| Formula | Symmetry | System | Functional | Remark | Result | experimental value |
|---|---|---|---|---|---|---|
| monoclinic Sc$_{4}$Pb$_{3}$Ge$_{5}$ | No. 8 | - | optPBE-vdW | - | average DOS within approximately ±0.4 eV of the Fermi level 0.538 states/eV per atom; ΔE$_{mix}$ vs. Cmcm ScGe$_{2}$ and Cmcm ScPb$_{2}$ 96.24 meV atom⁻¹ | - |
| hexagonal CaNiSi$_{2}$(11$\bar{2}$0) slab | No. 194 | 3.8 Å thick film | DFT-HSE06 | doubtful: it includes the strain energy of another functional's geometry | E$_{surf}$ 1.20 J/m^2 | - |
| orthorhombic Sr$_{2}$HgP$_{2}$ | No. 36 | - | BEEF-vdW | - | bulk elastic modulus 41 GPa | - |
| tetragonal Ti$_{5}$Te$_{4}$ | No. 87 | - | DFT-PBEsol | - | lattice parameter along the a axis 10.08 angstrom; cell parameter along the c axis 3.658 angstrom | a = 10.164, c = 3.772 Å (tetragonal) |
| trigonal TiSi$_{2}$ | No. 153 | $\mathrm{Ta_{Ti}}$, on 1 of 9 sublattice sites | rev-vdW-DF2 | - | average DOS within approximately ±0.4 eV of the Fermi level 0.392 states/eV per atom | - |
| hexagonal PrAgPb | No. 186 | - | DFT-PBEsol | not the ground state | magnetic moment per atom 0.71 μ_B/atom | - |
| monoclinic ordered Mg$_{0.25}$Hg$_{0.25}$Zn$_{0.5}$Te$_{0.75}$Se$_{0.25}$ | No. 8 | - | DFT-r2SCAN | - | m$_{e}$* 0.12 mₑ | - |
| 1T-TiS$_{2}$ | No. 164 | $\mathrm{Co_{Ti}}$, on 1 of 9 sublattice sites | DFT-HSE06 | - | calculated max. energy gap near E$_{F}$ 0.613 eV; calculated ε(lowest unoccupied) − ε(highest occupied) 0.000 eV | undoped TiS2 (CdI2 type, P-3m1): band gap 0.3 eV (single crystal) |
| tetragonal CaRh$_{2}$GaSi(100) slab | No. 107 | 8.2 Å thick film | DFT-HSE06 | - | average DOS within approximately ±0.2 eV of the Fermi level 0.399 states/eV per atom | - |
| LaFI$_{2}$ | - | $\mathrm{Bi_{La}}$ in a sheet, on 1 of 9 sublattice sites | HSEsol | - | calculated max. energy gap near E$_{F}$ 3.776 eV; calculated ε(lowest unoccupied) − ε(highest occupied) 3.776 eV | - |
| trigonal CoAuIn$_{3}$ | No. 156 | - | PET-OMat-S (machine-learned potential) | - | lowest zone-centre optic mode frequency (negative when imaginary) 58.39 1/cm | - |
| triclinic ordered In$_{0.25}$Ga$_{0.75}$P$_{0.25}$As$_{0.75}$ | No. 1 | $\mathrm{Sn_{Ga}}$ (next to 3 As and 1 P), on 1 of 12 sublattice sites | DFT-PBEsol | doubtful | ΔE$_{sub}$ 1.07 eV | - |
| Cu3SbS4 | Pmn21 | - | DFT-PBEsol | - | mean atomic volume 19.0 Å³ per atom | Cu3SbS4 (I-42m): volume 19.55 Å³/atom (diffraction) |
| tetragonal HfAuAg | No. 129 | $\mathrm{Ga_{Au}}$, on 1 of 8 sublattice sites | DFT-r2SCAN | - | average DOS within approximately ±0.4 eV of the Fermi level 0.392 states/eV per atom | - |
| tetragonal Mn$_{3}$CoFe$_{6}$Ni$_{6}$ | No. 107 | - | HSE03 | - | magnetic moment per atom 2.24 μ_B/atom | - |
| monoclinic Ga$_{2}$AlBAs$_{4}$(010) slab | No. 8 | 3.8 Å thick film | DFT (LDA) | doubtful: it includes the strain energy of another functional's geometry | E$_{surf}$ 0.65 J/m^2 | - |
| monoclinic ordered Zr$_{0.5}$Ti$_{0.5}$SnS$_{4}$ | No. 10 | $\mathrm{As_{S}}$ (next to 2 Sn and 1 Zr), on 1 of 16 sublattice sites | r²SCAN+D3(BJ) | - | ΔE$_{sub}$ 2.35 eV | - |
| tetragonal Mg$_{3}$ZrIr$_{4}$ | No. 123 | $\mathrm{V_{Zr}}^{0}$, 32-site supercell, all Δμ = 0 relative to the elemental phases | DFT-PBEsol | - | energy of formation 6.34 eV | - |
| pyrite-type PbO2 | Pa-3 | (001) surface, 8.1 Å film | DFT-HSE06 | doubtful: it includes the strain energy of another functional's geometry | E$_{surf}$ 1.01 J/m^2 | - |
| rhombohedral Ca$_{4}$MgSe$_{5}$ | No. 166 | - | DFT-HSE06 | - | calculated max. energy gap near E$_{F}$ 3.035 eV; calculated ε(lowest unoccupied) − ε(highest occupied) 3.035 eV | - |
| AuSn$_{4}$ | - | (010) film, thickness ≈ 12 Å, In substituted for the outermost Sn | DFT-PBEsol | doubtful | vacuum work function 3.96 eV | - |
| tetragonal Pd$_{8}$In$_{2}$Bi | No. 123 | $\mathrm{In_{i}}^{0}$, 33-site supercell, all Δμ = 0 relative to the elemental phases | DFT-r2SCAN | - | energy of formation 0.18 eV | - |
| Ni3C | R-3c | Ta substituting for Ni, 4.17% Ta | DFT-HSE06 | - | average DOS within approximately ±0.4 eV of the Fermi level 0.326 states/eV per atom | - |
| Cu2ZnGeTe4 | I-4 | Sn substituting for Te, 1 in 16 | PET-OMat-S (machine-learned potential) | - | ΔE$_{sub}$ 1.21 eV | - |
| Zr2Ru3In | P4/mmm | Ni substituting for Ru (next to 6 Ru and 8 Zr), 1 in 12 | DFT-HSE06 | - | ΔE$_{sub}$ 0.97 eV | - |
| La2Ni3AuAs4 | P-4m2 | neutral As vacancy (site 3 of 3), 40-atom cell, from the pure elements | DFT-r2SCAN | - | energy of formation 1.05 eV | - |
| Ba2CuGeSi2 | Fmmm | neutral Ge vacancy, 24-atom cell, from the pure elements | DFT-PBEsol | - | energy of formation 2.30 eV | - |
| rhombohedral SrHfP$_{2}$ | No. 160 | $\mathrm{Te_{P}}$ (6-fold site), on 1 of 14 sublattice sites | DFT-r2SCAN | - | average DOS within approximately ±0.4 eV of the Fermi level 0.188 states/eV per atom | - |
| monoclinic CuBiO$_{3}$(001) slab | No. 14 | 4.2 Å thick film | PBEsol+U | - | valence band maximum below the vacuum level 5.44 eV | - |
| trigonal SnSi$_{6}$C | No. 156 | $\mathrm{V_{Si}}^{0}$ (site 2 of 6), 32-atom simulation cell | DFT-PBEsol | - | average DOS within approximately ±0.4 eV of the Fermi level 0.216 states/eV per atom | - |
| orthorhombic Pd$_{2}$Au$_{3}$In | No. 70 | $\mathrm{Ga_{In}}$, 25% Ga substitution | r²SCAN+SOC | - | average DOS within approximately ±0.4 eV of the Fermi level 0.341 states/eV per atom | - |
| rhombohedral Zn$_{2}$In$_{2}$O$_{5}$(11$\bar{2}$0) slab | No. 160 | 3.4 Å thick film | DFT-r2SCAN | - | E$_{surf}$ 0.90 J/m^2 | - |